Computed values

When δ-tantalum nitride is calculated with revPBE, the density of states within about 0.4 eV of the Fermi level is 0.393 states/eV per atom.

We ran r2SCAN meta-GGA on rutile iridium oxide (remark: without LO-TO splitting) and found that its highest zone-center phonon frequency is 755 cm-1. In the lab, it shows a highest zone-centre phonon of 752 cm⁻¹ (rutile, A1g, highest of Raman-active modes only, Raman scattering).

When CuBS2 [No. 122] (+2.4% biaxial strain in the (001) plane) is calculated with PET-OMAD-S (machine-learned potential), the volume is 14.0 Å³/atom.

We ran DFT-LDA on intermetallic MnFePtPd [No. 65] (on the lattice of MnFePtNi) and found that its net magnetic moment is 1.07 μB/atom.

We ran WC on CoCuSbAs [No. 156] and found that its density of states within about 0.2 eV of the Fermi level is 0.662 states/eV per atom and its mean Fermi velocity is 4.504 10⁵ m/s.

When PbGe (lead germanide) [No. 186] (+1.5% biaxial strain in the (11-20) plane) is calculated with DFT (PBEsol), the calculated band gap is 0.00 eV.

We ran DFT (PBEsol) on NaLaHf2O6 (sodium lanthanum hafnium oxide) [No. 225] and found that its volume is 13.3 Å³/atom.

When FePtNi6 [P4/mmm] (+2% uniaxial strain along [110]) is calculated with MACE-MPA-0 (machine-learned potential), the volume is 11.8 Å³/atom.

We ran PET-OMat-S+D3(BJ) (machine-learned potential) on InGaO3 (indium gallium oxide) [No. 8] (+3.6% biaxial strain in the (001) plane) and found that its energy relative to the unstrained cell is 18.23 meV/atom and its mean in-plane stress, positive in tension is 6.813 GPa.

When intermetallic Pd2AuBi [No. 225] is calculated with PET-MAD-S 1.6 (machine-learned potential), the formation energy is -0.19 eV/atom.

We ran DFT (PBE) on a sheet of platinum disulfide and found that its calculated smallest direct gap is 1.863 eV.

When disilicon dinitride oxide [No. 36] is calculated with DFT (PBEsol), the lattice constant a is 8.931 Å, the lattice constant b is 5.521 Å, the lattice constant c is 4.868 Å, the density is 2.773 g/cm³ and the mean distance to the nearest neighbour is 1.671 Å. Measurements on it find a = 8.891, b = 5.478, c = 4.83 Å (diffraction, on the paper's own axes) and a density of 2.81 g/cm³ (orthorhombic, theoretical density).

When Sb2Te3 [R-3m] is calculated with PBE+D2, the volume is 32.1 Å³/atom. In the lab, it shows a volume of 31.97 Å³/atom (302 K, diffraction).

We ran GFN1-xTB (tight binding) on Mo3ReS8 (molybdenum rhenium sulfide) [No. 44] (-0.5% biaxial strain in the (010) plane) (remark: doubtful: it relaxed to a cell whose proportions differ from the given one's by over 8%) and found that its density of states within about 0.4 eV of the Fermi level is 0.229 states/eV per atom, its energy relative to the unstrained cell is 0.533 meV/atom and its mean in-plane stress, positive in tension is -0.908 GPa.

When Ga4N3P [No. 156] (-4.5% biaxial strain in the (10-10) plane) is calculated with LAK, the density of states within about 0.2 eV of the Fermi level is 0.032 states/eV per atom.

We ran MACE-MPA-0 (machine-learned potential) on ZrNbWC3 (zirconium niobium tungsten carbide) [No. 156] and found that its lowest optical phonon at the zone centre (negative if imaginary) is 62.28 cm⁻¹.